formula & symmetry & functional & E$_{form}$ [eV per atom] & observed \\
\hline
BaSi2O5 & C2/c & r2SCAN0 & -3.24 & BaSi2O5 (Pnma): formation enthalpy -2553 kJ/mol (298 K, calorimetry) \\